First-principles data

Crystal & Space group & System & Theory & Remark & Result & observed \\
\hline
GaRu$_3$ & I4/mmm, #139 & - & MACE-MPA-0 (machine-learned potential) & - & lowest optical phonon frequency at Γ (imaginary shown as negative) 44.24 cm^-1 & - \\
Pb2SeTe & Pmmn & - & r2SCAN meta-GGA & - & theoretical energy gap 0.77 eV & PbSe0.5Te0.5 (alloy, Fm-3m): band gap 0.3 eV (300 K, optical gap) \\
MgAgSr$_2$ & Amm2, #38 & - & MACE-MPA-0 (machine-learned potential) & - & formation energy from the elements -0.17 eV/atom & - \\
ZnCu$_2$Mg$_3$ & Cmmm, #65 & - & AM05 & - & average DOS within approximately ±0.2 eV of the Fermi level 0.287 states/eV per atom & - \\
CrMo$_2$VO$_6$ & R3, #146 & - & DFT (PBEsol) & without LO-TO splitting & ω$_{max}$(Γ) 692 cm^-1 & - \\
Heusler ScCu2In & Fm-3m & - & r2SCAN meta-GGA & - & average DOS within approximately ±0.2 eV of the Fermi level 0.347 states/eV per atom; average v$_F$ 6.257 10⁵ m/s & - \\
Pd$_3$NiNb$_4$Hf$_4$ & I4mm, #107 & - & SevenNet-0 (machine-learned potential) & - & max. Γ phonon freq. (computed cell) 168.5 cm^-1; excess enthalpy over a mechanical mixture of P4/nmm HfNbPd and P4/nmm HfNbNi 13.51 meV atom⁻¹ & - \\
NiZrF6 & Fm-3m & +1.5% biaxial strain in the (001) plane, other dimensions held & HSE06 hybrid DFT & - & theoretical energy gap 6.27 eV & - \\
Pt$_2$SnHfSe$_8$ & P2/m, #10 & -1.2% [100] uniaxial strain & vdW-DF-cx & - & volume per atom 23.4 Å^3/atom & - \\
ScBaGeF & P4/nmm, #129 & - & DFT (PBEsol) & doubtful & directional harmonic mean hole mass ⟨1/m$_h$*⟩⁻¹ 0.973 m0 & - \\
AlCoRuHf & F-43m, #216 & - & HSEsol & doubtful & theoretical energy gap 0.55 eV & - \\
anatase-type TaNO & - & - & CAM-B3LYP & doubtful: it includes the strain energy of another functional's geometry & E − E(P21/c) 25.16 meV atom⁻¹ & - \\
Al$_2$Y$_6$N & Fm-3m, #225 & - & DFT (PBEsol) & doubtful: two programs disagree under PBEsol & ρ(300 K) 57.3 μΩ·cm & - \\
BaSiF6 & Fm-3m & - & DFT (PBEsol) & - & direction-averaged optical dielectric constant 1.824; static refractive index n(0) averaged over directions 1.351; optical birefringence (extraordinary minus ordinary) 0.000 & - \\
InSc$_2$Y$_2$N$_5$ & Immm, #71 & - & HSE06 hybrid DFT & - & theoretical min. direct gap 1.777 eV & - \\
Hg$_5$S$_2$Se$_3$ & I-4m2, #119 & - & r2SCAN meta-GGA & - & calculated density 7.703 g cm⁻³; ⟨d$_{NN}$⟩ 2.617 angstrom; lattice parameter along the a axis 4.305 angstrom; length of lattice vector c 30.33 angstrom; mean bond length between the Hg site and its 4 nearest neighbours 2.634 angstrom & - \\
Ag$_6$N$_2$O$_6$SeS & R3, #146 & - & r2SCAN meta-GGA & - & max. Γ phonon freq. (computed cell) 995.6 cm^-1; excess enthalpy over a mechanical mixture of R3c Ag$_3$NO$_3$Se and R3c Ag$_3$NO$_3$S 1.986 meV atom⁻¹ & - \\
Mg$_2$SeTe & P4/mmm, #123 & - & LDA+SOC & - & theoretical energy gap 0.40 eV & - \\
CuAu$_2$Mo & P4/mmm, #123 & - & DFT (PBEsol) & - & average DOS within approximately ±0.2 eV of the Fermi level 0.659 states/eV per atom; modulus of rigidity (Hill average) 61.68 GPa; Young's modulus (Voigt–Reuss–Hill average) 168.0 GPa; elastic stiffness constant C$_{11}$ 275.6 GPa; elastic stiffness constant C$_{12}$ 159.2 GPa; elastic stiffness constant C$_{13}$ 181.3 GPa & - \\
cotunnite-type PbBr2 & Pnma & - & DFT (PBEsol) & - & Θ$_D$ (elastic) 112.4 K & - \\
InGa4As4Sb & Imm2 & - & r2SCAN meta-GGA & - & lattice parameter along the a axis 4.136 angstrom; lattice parameter b 4.137 angstrom; length of lattice vector c 29.27 angstrom; calculated density 5.406 g cm⁻³; ⟨d$_{NN}$⟩ 2.508 angstrom & - \\
SrCuSeF & P4/nmm & -1% uniaxial strain along [110] & r2SCAN meta-GGA & - & lowest optical phonon frequency at Γ (imaginary shown as negative) 41.29 cm^-1 & - \\
LaPdGa2Al4 & P4/mmm & - & r²SCAN+SOC & - & average DOS within approximately ±0.2 eV of the Fermi level 0.211 states/eV per atom & - \\
ZrSiC$_2$ & Cm, #8 & - & PET-OMAD-S (machine-learned potential) & - & modulus of rigidity (Hill average) 62.48 GPa; Young's modulus (Voigt–Reuss–Hill average) 166.4 GPa; VRH Poisson's ratio 0.332; v$_L$ (polycrystal) 7.143 km s⁻¹; polycrystalline transverse sound velocity 3.583 km s⁻¹; Θ$_D$ (elastic) 519.3 K & - \\
palmierite-type V$_2$Sr$_3$O$_8$ & - & biaxially strained by -3.6% in the (0001) plane & r2SCAN meta-GGA & without LO-TO splitting & ω$_{max}$(Γ) 920 cm^-1 & - \\
alpha-MgCl$_2$ & - & - & optPBE-vdW & without LO-TO splitting & ω$_{max}$(Γ) 337 cm^-1 & - \\
PtAlSn & F-43m & - & TPSS & doubtful: it includes the strain energy of another functional's geometry & excess enthalpy over a mechanical mixture of Fm-3m PtSn$_2$ and Fm-3m PtAl$_2$ 15.68 meV atom⁻¹ & - \\
Au$_4$Se$_4$Br$_3$Cl & P1, #1 & - & r2SCAN meta-GGA & without LO-TO splitting & ω$_{max}$(Γ) 324 cm^-1 & - \\
PbTi$_8$Ge$_3$ & Imm2, #44 & - & MACE-MPA-0 (machine-learned potential) & - & modulus of rigidity (Hill average) 63.56 GPa; Young's modulus (Voigt–Reuss–Hill average) 167.0 GPa; max. Γ phonon freq. (computed cell) 277.5 cm^-1; excess enthalpy over a mechanical mixture of P63/mmc Ti$_2$Ge and P63/mmc Ti$_2$Pb 13.62 meV atom⁻¹; VRH Poisson's ratio 0.314; v$_L$ (polycrystal) 5.894 km s⁻¹ & - \\
Al$_4$Hf$_3$B$_2$ & R32, #155 & - & r2SCAN meta-GGA & doubtful: the cell and its end members may not have kept one structure & excess enthalpy over a mechanical mixture of P6/mmm HfB$_2$ and P6/mmm HfAl$_2$ 348.4 meV atom⁻¹ & - \\
Nb3W & Fm-3m & - & DFT (PBEsol) & - & incompressibility 214 GPa & - \\
InMoTiC & P-6m2, #187 & - & r²SCAN+SOC & - & formation energy from the elements -0.50 eV/atom & - \\